Computed values

formula, space group, theory, rigidity modulus [GPa], E [GPa], lab value
Sr2ZnAl7, P-4m2, DFT-r2SCAN, 36, 91, -
Ba3NiO5, I4/mcm, DFT-r2SCAN, 35, 92, -
TiAs, Fm-3m, DFT-r2SCAN, 73, 181, -
Ba2CrO4, P2_1/c, r²SCAN+U, 29, 77, -
CdAl4As4Se, Cm, r²SCAN+rVV10, 37, 94, -
AgAlSnSe4, I-4, r²SCAN+rVV10, 16, 41, -
Ag2Au3Zn3, Immm, DFT-r2SCAN, 22, 62, -
Zr6Co23, Fm-3m, DFT-r2SCAN, 88, 226, -
BaMgBiF, P4/nmm, r²SCAN+rVV10, 25, 63, -
Ag2CdGeS4, I-4, DFT-r2SCAN, 15, 42, -
Hf3GeN, Cmcm, r²SCAN+rVV10, 105, 265, -
Mg3MoN4, Pmn2_1, r²SCAN+rVV10, 58, 152, -
InAl2P3, Imm2, DFT-r2SCAN, 45, 115, -
hafnium oxide (HfO2), Pbcn, DFT-r2SCAN, 83, 217, "HfO2 (P21/c): shear modulus 109.2 GPa (powder, sonic resonance at room temperature); HfO2 (monoclinic, P21/c): Young's modulus 240 GPa (298 K)"
Ti3PN, Cmcm, DFT-r2SCAN, 124, 310, -
SnGeO4, Cmmm, DFT-r2SCAN, 118, 302, -